According to DFT (r2SCAN), tetragonal Pt<sub>9</sub>Sc<sub>2</sub>V (P4/mmm) (remark: doubtful) has a highest spin moment of any atom of 1.299 μB.
At the hybrid DFT (HSE06) level, a (11-20) slab of hexagonal cobalt(II) oxide (CoO) (P6<sub>3</sub>mc) (8.6 Å film) (remark: not the ground state) shows a highest spin moment of any atom of 2.462 μB.
According to DFT (r2SCAN), a (11-20) slab of trigonal cobalt antimonate (CoSb<sub>2</sub>O<sub>6</sub>) (P-31m) (10.4 Å film) (remark: not the ground state) has a highest spin moment of any atom of 2.729 μB.
According to hybrid DFT (HSE06), the (110) surface of K3ReH6 (Fm-3m) (9.0 Å film) has a highest spin moment of any atom of 0.590 μB.
At the hybrid DFT (HSE06) level, N substituting for O (NO) in rhombohedral NiO<sub>2</sub>Te (R-3m) (1 in 16) shows a highest spin moment of any atom of 1.735 μB.
According to hybrid DFT (HSE06), a (11-20) slab of hexagonal EuPPd (P6<sub>3</sub>/mmc) (6.2 Å film) has a highest spin moment of any atom of 6.889 μB.
According to vdW-DF2, the (100) surface of VAlO3 (P21/m) (19.6 Å film) (remark: not the ground state) has a highest spin moment of any atom of 1.866 μB.
At the hybrid DFT (HSE06) level, the (11-20) surface of Tl2MnSnCl6 (R-3) (3.7 Å film) (remark: not the ground state; doubtful: the result may have an error that comes from the set-up or the analysis) shows a highest spin moment of any atom of 4.490 μB.
At the HISS level, a (0 1 0) slab of monoclinic neodymium dioxide (NdO<sub>2</sub>) (C2/m) (4.0 Å film) shows a highest spin moment of any atom of 2.837 μB.
According to mTASK, monoclinic MnO<sub>4</sub>Pd (C2/m) (remark: not the ground state) has a highest spin moment of any atom of 3.289 μB.
According to hybrid DFT (HSE06), orthorhombic CoCuGaO<sub>4</sub> (Imma) (remark: not the ground state; doubtful) has a highest spin moment of any atom of 2.585 μB.
At the N12 level, 2H-vanadium diselenide shows a highest spin moment of any atom of 0.694 μB.
At the r2SCAN+rVV10 level, a (0 1 0) slab of orthorhombic ClMnS<sub>2</sub>Sb (Pnma) (7.5 Å film) (remark: not the ground state) shows a highest spin moment of any atom of 4.437 μB.
According to hybrid DFT (HSE06), tetragonal CrNi<sub>5</sub>P (P4/mmm) (remark: doubtful: the cells may be in different spin or electronic states, so their differences needn't come from the stated change) has a highest spin moment of any atom of 3.379 μB.
According to DFT (r2SCAN), tetragonal K<sub>2</sub>O<sub>4</sub>OsRb (I-4m2) has a highest spin moment of any atom of 0.472 μB.
At the hybrid DFT (HSE06) level, monoclinic ordered RbCuMnTe<sub>1.5</sub>S<sub>0.5</sub> (C2) (remark: not the ground state) shows a highest spin moment of any atom of 4.436 μB and an energy relative to the composition-weighted average of RbCuMnTe<sub>2</sub> and RbCuMnS<sub>2</sub> in their I-4m2 forms of 14.57 meV/atom.
At the TASK level, Ba substituting for La (BaLa) in orthorhombic La<sub>2</sub>O<sub>4</sub>Sr (Cmcm) (12.5% Ba) (remark: doubtful: the cells may differ in a second way, such as a distortion that only some of them made, so their differences needn't come from the stated change) shows a highest spin moment of any atom of 0.194 μB.
According to hybrid DFT (HSE06), tetragonal uranium nitride chloride (UNCl) (P4/nmm) has a highest spin moment of any atom of 1.939 μB.
At the DFT (r2SCAN) level, cubic iron (Fe) (Fm-3m) shows a highest spin moment of any atom of 2.622 μB. As measured, Fe (γ (fcc)) has an ordered moment of 0.7 μB (for Fe, precipitates in fcc copper, 1.5-4.6 K, neutron diffraction).
At the PBEsol+SOC level, a (11-20) slab of rhombohedral CuGdO<sub>2</sub> (R-3m) (5.4 Å film) shows a highest spin moment of any atom of 6.714 μB and a magnitude of the largest atomic orbital magnetic moment of 0.042 μB.
According to DFT-PBEsol, monoclinic CuMnNaSe<sub>2</sub> (Cm) has a highest spin moment of any atom of 3.896 μB.
According to WC, rhombohedral CuF<sub>6</sub>Rh (R-3) has a highest spin moment of any atom of 0.807 μB.
According to DFT-PBEsol, trigonal Ba<sub>3</sub>MnO<sub>9</sub>Ti<sub>2</sub> (P-3m1) has a highest spin moment of any atom of 2.442 μB.
According to DFT (r2SCAN), Re substituting for Mg (ReMg) in post-perovskite magnesium metasilicate (25% Re) (remark: doubtful: two programs disagree under PBEsol) has a highest spin moment of any atom of 0.543 μB.
At the DFT (LDA) level, rhombohedral ordered Na<sub>0.5</sub>Li<sub>0.5</sub>MnCl<sub>3</sub> (R3) shows a highest spin moment of any atom of 4.271 μB.
At the SOGGA level, monoclinic CaCoF<sub>5</sub> (C2/c) (remark: not the ground state) shows a highest spin moment of any atom of 3.113 μB.
At the r2SCAN+rVV10 level, a sheet of VPt3S2Se6 shows a highest spin moment of any atom of 1.267 μB.
At the DFT (r2SCAN) level, monoclinic ferrous pyrophosphate (Fe<sub>2</sub>P<sub>2</sub>O<sub>7</sub>) (P2<sub>1</sub>/c) shows a highest spin moment of any atom of 3.514 μB.
According to optB88-vdW, double perovskite strontium nickel tungstate (I4/m) has a highest spin moment of any atom of 1.589 μB. Experimentally, it has an ordered moment of 1.9 μB (tetragonal B-site ordered double perovskite, for Ni, 1.5 K, neutron powder diffraction).
According to SCAN+rVV10, KRbU2O6 (Fm-3m) has a highest spin moment of any atom of 1.072 μB.
According to DFT (r2SCAN), neutral O in an interstitial position (O<sub>i</sub>) in cubic F<sub>6</sub>Fr<sub>3</sub>Ir (Fm-3m) (30-atom cell) (remark: doubtful: differences from other cells or methods may come from unequal k-meshes, smearings or other settings) has a highest spin moment of any atom of 1.010 μB.
According to DFT (LDA), a (11-20) slab of trigonal ILaNiO<sub>6</sub> (P312) (10.4 Å film) has a highest spin moment of any atom of 0.729 μB.